antifluorite ORb₂ (Fm-3m) was studied in PBE0, where its computed VBM–CBM gap equals 3.65 eV. CoNiW₂ (Pmmm) (on the lattice of W2PtNi) was studied in r²SCAN, where its computed VBM–CBM gap equals 0.00 eV. SSeW (R3m) was studied in LDA, where its computed VBM–CBM gap equals 0.79 eV. Experimentally, SSeW (R3m) has an optical gap of 1.77 eV (film, 1 layer, 295 K, micro-photoluminescence peak). CdZnTe2 (P3m1) was studied in GGA-PBE, where its computed VBM–CBM gap equals 0.61 eV. Ge₃N₈Si₃ (P-6) (-2% biaxial strain in the (0001) plane) was studied in HSE06@PBE, where its computed VBM–CBM gap equals 4.92 eV. Within r2SCAN+D4, CsCl-type AgMg is found to have a computed VBM–CBM gap of 0.00 eV. In the lab, it shows a band gap of 0 eV (metallic, no gap). MgZnO2 (P3m1) (+0.5% biaxial strain in the (0001) plane) was studied in GLLB-SC, where its computed VBM–CBM gap equals 3.96 eV. Experimentally, MgZnO2 (alloy, P63mc) has a band gap of 4.5 eV (film). CaClI₂Rb (P4/mmm) (at 4 GPa) was studied in GGA-PBEsol, where its computed VBM–CBM gap equals 3.66 eV. CuAuO2 (P-3m1) was studied in GGA-PBE, where its computed VBM–CBM gap equals 0.00 eV. Li4MnCo3O8 (R-3m) (-2% biaxial strain in the (0001) plane) was studied in HSE, where its computed VBM–CBM gap equals 0.00 eV. rock-salt PbTe (+2.4% uniaxial strain along [001], other dimensions held) was studied in PBE0, where its computed VBM–CBM gap equals 1.72 eV. Experiment gives unstrained PbTe (rock-salt, Fm-3m) a band gap of 0.3 eV. cotunnite-type SrH2 (Pnma) (-3.6% biaxial strain in the (001) plane, other dimensions held) was studied in HSE06@PBE, where its computed VBM–CBM gap equals 4.14 eV. Na4AgCl5 (Immm) (-1% uniaxial strain along [010]) was studied in GGA-PBE, where its computed VBM–CBM gap equals 2.65 eV. Within PBE+rVV10L, CGeTiW (R3m) (on the lattice of WTiCSi) is found to have a computed VBM–CBM gap of 0.00 eV. Within HSE06@PBE, Hf₃S₃Se₇Zr₂ (P3m1) (+1.5% biaxial strain in the (0001) plane, other dimensions held) is found to have a computed VBM–CBM gap of 1.29 eV. Within r²SCAN, BiCaFMg (P4/nmm) is found to have a computed VBM–CBM gap of 1.07 eV. AlBN2 (Amm2) (at 0.5 GPa) was studied in HSE, where its computed VBM–CBM gap equals 3.84 eV. Within vdW-DF-cx, PbS₂Zn (P3m1) is found to have a computed VBM–CBM gap of 0.69 eV. Pb₄Se₄SnTe (R3m) (-2.25% biaxial strain in the (0001) plane, other dimensions held) was studied in LDA, where its computed VBM–CBM gap equals 0.00 eV. When unstrained Pb4Se4SnTe (alloy, Fm-3m) is measured, the band gap is 0.14 eV (300 K, handbook value). NbSe₄W (P-6m2) (+2.4% biaxial strain in the (0001) plane) was studied in rev-vdW-DF2, where its computed VBM–CBM gap equals 0.00 eV. Within HSE06@PBE, As₂O₅ (Fdd2) (on the lattice of P2O5) is found to have a computed VBM–CBM gap of 3.88 eV. HoRu2Ge2 (I4/mmm) was studied in PW91, where its computed VBM–CBM gap equals 0.00 eV. beta-GeTe was studied in HSEsol, where its computed VBM–CBM gap equals 0.33 eV. When GeTe (distorted rock salt, R3m) is measured, the band gap is 0.6 eV. GaInSSe (P-6m2) (-1% biaxial strain in the (0001) plane) was studied in HSE06@PBE, where its computed VBM–CBM gap equals 1.50 eV. cubic Cs₃Sb was studied in PBE0, where its computed VBM–CBM gap equals 2.12 eV. Experimentally, Cs3Sb (Fm-3m) has a band gap of 1.6 eV (DO3). Within PBE+SOC, AgTe₂Tl (I-4m2) is found to have a computed VBM–CBM gap of 0.00 eV. Experimentally, AgTe2Tl (phase not stated) has a band gap of 0.6 eV. Ba₂O₆PaY (Fm-3m) (at 10 GPa) was studied in r²SCAN, where its computed VBM–CBM gap equals 4.01 eV. Within r²SCAN, BiSc2N3 (Immm) is found to have a computed VBM–CBM gap of 0.72 eV. Within GGA-PBEsol, Br₃Cl₃La₂ (Pm) (+5.4% shear strain between [010] and [001]) is found to have a computed VBM–CBM gap of 3.36 eV. Within HSE06@PBE, Ga₂Se₄Zn (I-4) (on the lattice of CdGa2Se4) is found to have a computed VBM–CBM gap of 2.02 eV. As measured, unstrained Ga2Se4Zn (I-4) has a band gap of 2.47 eV (powder, 295 K, diffuse reflectance). Within HSE06@PBE, HfO₆Pb₂Zr (R3m) is found to have a computed VBM–CBM gap of 4.43 eV. Within GGA-PBEsol, orthorhombic AgAlO₂ is found to have a computed VBM–CBM gap of 0.76 eV. In the lab, AgAlO2 (Pna21) shows a band gap of 2.95 eV (powder).